DFT results

* cubic perovskite KCdF₃, in the unit cell of RbCdF₃: DFT-PBEsol (remark: doubtful) hole effective mass (harmonic mean over directions) 1.018 m_e
* Co2NiPd [P4/nmm]: PBEsol+DMFT max. long-lived d moment (PM state) 1.522 μ_B, instantaneous d-shell moment (maximum over sites) 1.843 μ_B, ratio of the quasiparticle effective mass to the band mass 3.611
* CoNi₂Zn [P4mm]: DFT-r2SCAN magnetic moment per atom 0.68 Bohr magnetons per atom
* ordered ZnS₀.₅Se₀.₅ [R3m], under 4.5 GPa: PBEsol+D3 hole effective mass (harmonic mean over directions) 0.303 m_e
* MoO₃ [Cmcm]: evGW@r2SCAN theoretical bandgap 1.00 eV [observed: MoO3 (orthorhombic alpha-MoO3, Pnma): band gap = 3.2 eV]
* GeSe [P6₃/mmc], -2.4% (10-10) biaxial strain: DFT-PBEsol average DOS within approximately ±0.2 eV of the Fermi level 0.252 states/eV per atom, average Fermi velocity 4.944 10⁵ m/s, total energy per atom referenced to zero strain 8.065 meV/atom, ⟨σ∥⟩ (tension positive) -2.584 GPa
* CaZn₂O₃ [Immm]: DFT-HSE06 atomic volume 11.6 A^3/atom
* InAlO₃ [R3c]: MACE-MPA-0 (machine-learned potential) C44 84.40 GPa, highest zone-center phonon frequency of the computed cell 649.8 cm^-1, polycrystalline Poisson's ratio ν (Hill average) 0.269, vL (polycrystal) 6.954 km/s, polycrystalline shear wave velocity 3.909 km/s, Debye characteristic temperature from elastic data 590.3 K
* CsCaSbCl₆ [P312]: DFT-r2SCAN median optical excitation energy 7.919 eV
* Cl [Pbca], under 4 GPa: r2SCAN+rVV10 atomic volume 21.7 A^3/atom [observed: Cl (Cmce) at ambient pressure: volume = 27.89 Å³/atom (55 K, diffraction)]
* Pb₃Hg₂Se₅ [R-3m]: DFT-r2SCAN atomic volume 27.0 A^3/atom
* La₄Ir₃Ge [Pmm2]: MS-PBEl average DOS within approximately ±0.2 eV of the Fermi level 0.607 states/eV per atom